First-principles data

Formula & Symmetry & Case & experimental value & Method & Remark & Result \\
\hline
FeMn & P4/mmm & (101) surface, 15.8 Å film & - & PBEsol & doubtful & avg. NN distance r$_{NN}$ 2.349 Å; z$_{max}$ − z$_{min}$ of the slab's atomic positions 13.80 Å; shortest nearest-neighbor distance 2.314 Å \\
CoPdSi & P-62m & As$_\text{Si}$ (next to 6 Co and 3 Pd), 1/9 substitution & - & PET-OMat-S (machine-learned potential) & - & energy of substitution 0.77 eV \\
columbite-type SnO$_{2}$ & - & (001) surface, 10.5 Å slab & SnO2 (P42/mnm): electron affinity 4.8 eV & rSCAN & - & electron affinity (EA) 6.52 eV \\
InAl$_{2}$PAs$_{2}$ & Imm2 & (100) surface, 4.1 Å slab & - & HSE06 & - & calculated E$_{gap}$ 2.60 eV \\
alpha-Zr & P6$_{3}$/mmc & neutral H$_\text{i}$, 36-atom simulation cell, with respect to the elemental phases & - & PBEsol & - & E$_{f}$ -0.59 eV \\
TiMo$_{2}$Si$_{6}$ & C222 & neutral V$_\text{Mo}$, 36-atom simulation cell, with respect to the elemental phases & - & optB88-vdW & doubtful: it includes the strain energy of another functional's geometry & E$_{f}$ 2.87 eV \\
CoIr3Si4 & Pm & - & - & MACE-MPA-0 (machine-learned potential) & - & G$_{VRH}$ 87.88 GPa; VRH-averaged elastic modulus E 228.2 GPa; frequency of the highest optical mode at Γ in the computed cell 448.0 cm⁻¹; ΔE$_{mix}$ vs. Pnma IrSi and Pnma CoSi 5.737 meV atom⁻¹ \\
Mg2InAl3O8 & Cm & neutral O vacancy (site 7 of 8), 56-atom cell, from the pure elements & - & SevenNet-l3i5 (machine-learned potential) & - & E$_{f}$ 6.94 eV \\
ordered In$_{0.125}$Ga$_{0.625}$Al$_{0.25}$Se & P3m1 & - & - & PBE & doubtful: it includes the strain energy of another functional's geometry & E$_{form}$ -0.59 eV per atom \\
ordered Sn$_{0.5}$Ge$_{0.5}$O$_{2}$ & Cmmm & Hf$_\text{Ge}$, 1/4 substitution & - & PBEsol & doubtful & energy of substitution -5.06 eV \\
anatase-type ZrO$_{2}$ & - & (001) surface, 13.5 Å slab & bulk ZrO2 (monoclinic, P21/c): smallest direct gap 5.3 eV (electron energy loss spectroscopy) & HSE06@PBE & - & calculated direct band gap 5.189 eV \\
NiZn & - & (110) film, about 8 Å thick, with Hg for the outermost Zn & - & BLYP & - & WF 3.51 eV \\
LiRuGa$_{2}$ & - & (110)-oriented film, thickness ≈ 11 Å, Si substituted for the outermost Ga & - & PBE & - & WF 4.14 eV \\
K$_{3}$TaNb$_{2}$O$_{9}$ & Amm2 & neutral H$_\text{i}$, 30-site supercell & - & SCAN & doubtful & total magnetic moment per cell 0.170 μ_B; maximum local spin moment 0.034 μ_B \\
ordered AgBr$_{0.5}$Cl$_{0.5}$ & P-4m2 & - & - & GFN1-xTB (tight binding) & - & calculated E$_{gap}$ 2.63 eV \\
In$_{3}$PAsSb & P3m1 & neutral V$_\text{Sb}$, 24-atom simulation cell, with respect to the elemental phases & - & PBEsol & doubtful & E$_{f}$ 1.71 eV \\